Calculated properties

With DFT-HSE06, we obtain for rock-salt tin monotelluride (-1.6% uniaxial deformation along [001]) a volume per atom of 31.6 Å³/atom. Measurements on unstrained SnTe (Fm-3m) find a volume of 31.45 Å³/atom (diffraction).
Calculations on Cl6NO2V (Cmmm, orthorhombic) with MACE-MPA-0+D3(BJ) (machine-learned potential) yield a min. optical phonon freq. at Γ (imag. as negative) of -394.9 1/cm.